Mg2Pb [Fm-3m] (+1.5% uniaxial strain along [001]) was studied in DFT-PBE, where its volume equals 27.7 Å³ per atom. When unstrained Mg2Pb (Fm-3m) is measured, the volume is 26.62 Å³/atom (diffraction).
SnSi$_{5}$C$_{6}$ [P3m1] was studied in PET-OMat-S (machine-learned potential), where its volume equals 11.4 Å³ per atom.
Within PET-OMAD-S (machine-learned potential), SnSi$_{4}$C$_{5}$ [P3m1] is found to have a volume of 11.4 Å³ per atom.
Within PET-OMat-S (machine-learned potential), ZnHfF$_{6}$ [Fm$\bar{3}$m] is found to have a volume of 16.7 Å³ per atom.
Within DFT-PBE, Sc$_{4}$AlN$_{5}$ [R$\bar{3}$m] (uniaxial strain ∥ [11$\bar{2}$0]: -1.5%) is found to have a volume of 10.8 Å³ per atom.
Na3BrI2 [P-3m1] was studied in DFT-PBE, where its volume equals 32.1 Å³ per atom.
Within DFT-PBEsol, PdNiIn$_{3}$ [P3m1] (uniaxial strain ∥ [11$\bar{2}$0]: +1.5%) is found to have a volume of 18.6 Å³ per atom.
Within EAM (force field), L10 FePt [P4/mmm] is found to have a volume of 12.8 Å³ per atom. In experiments on it, the volume is 13.80 Å³/atom (diffraction).
NiAuSn$_{8}$ [C222] ((001) plane strained biaxially by +2%) was studied in DFT-r2SCAN, where its volume equals 24.7 Å³ per atom.
K2TeOF4 [Cmcm] (at 5 GPa) was studied in DFT-PBEsol, where its volume equals 15.2 Å³ per atom. As measured, K2TeOF4 (Cmcm) at ambient pressure has a volume of 17.95 Å³/atom (diffraction).
Within DFT-PBEsol, CdHgTe$_{2}$ [P$\bar{6}$m2] (relaxed from orthorhombic Amm2) is found to have a volume of 33.0 Å³ per atom.
Within MACE-MPA-0 (machine-learned potential), Co3PtGeSi3 [R3] is found to have a volume of 12.1 Å³ per atom.
Within DFT-PBE, LiCa4GaAs4 [Cm] (+2.4% uniaxial strain along [001]) is found to have a volume of 24.8 Å³ per atom.
ScGaN$_{2}$ [R$\bar{3}$m] was studied in DFT-r2SCAN, where its volume equals 10.4 Å³ per atom.
Within SevenNet-0 (machine-learned potential), WP [I4$_{1}$md] (uniaxial strain ∥ [100]: +3%) is found to have a volume of 14.6 Å³ per atom. Experimentally, unstrained WP (Pnma) has a volume of 14.39 Å³/atom (diffraction).
Within rVV10, PbZnO$_{2}$ [P4mm] is found to have a volume of 16.6 Å³ per atom.
TaRuCo$_{2}$ [P4/mmm] was studied in DFT (LDA), where its volume equals 12.2 Å³ per atom.
PbZnF$_{4}$ [Cmc2$_{1}$] was studied in DFT-PBEsol, where its volume equals 13.9 Å³ per atom.
Within DFT-r2SCAN, Re [P63/mmc] (+1% uniaxial strain along [0001]) is found to have a volume of 14.8 Å³ per atom.
Within PBE+U, Li$_{2}$BeCrO$_{4}$ [C222$_{1}$] is found to have a volume of 10.1 Å³ per atom.
PbSnTe$_{2}$ [P4/mmm] (uniaxial strain ∥ [100]: -0.75%) was studied in DFT-PBEsol, where its volume equals 32.2 Å³ per atom.
Within DFT-PBEsol, PtPd2Cd [C2/m] is found to have a volume of 15.6 Å³ per atom.
Within DFT-PBE, KLiNb2O6 [R3m] is found to have a volume of 17.1 Å³ per atom.
SrYCoO$_{4}$ [Cmmm] (Amm2 atomic arrangement with 67% mixed pairs) was studied in DFT-PBEsol, where its volume equals 11.7 Å³ per atom.
Within DFT (LDA), zinc-blende BeS (uniaxial strain ∥ [001]: +1.5%) is found to have a volume of 13.9 Å³ per atom.
Within MACE-MPA-0 (machine-learned potential), Ag$_{2}$In [Cm] is found to have a volume of 19.7 Å³ per atom.
Within DFT-PBE, KNbSe$_{2}$ [P6$_{3}$/mmc] ((0001) plane strained biaxially by -2%) is found to have a volume of 22.6 Å³ per atom. When unstrained KNbSe2 (P63/mmc) is measured, the volume is 22.34 Å³/atom (diffraction).
PtAu [R$\bar{3}$m] was studied in DFT (LDA), where its volume equals 15.6 Å³ per atom.
Within PBE+D3, B$_{3}$N$_{2}$P [Imm2] is found to have a volume of 7.7 Å³ per atom.
Within MACE-MPA-0 (machine-learned potential), Ba2TiTaO6 [Fm-3m] is found to have a volume of 13.8 Å³ per atom.
WC-type VN [P-6m2] (+2% uniaxial strain along [1-100]) was studied in SevenNet-l3i5 (machine-learned potential), where its volume equals 8.7 Å³ per atom. In experiments on unstrained VN (Fm-3m), the volume is 8.77 Å³/atom (diffraction).
zinc-blende GaSb [F-43m] (+4.5% biaxial strain in the (001) plane) was studied in MACE-MPA-0 (machine-learned potential), where its volume equals 30.8 Å³ per atom.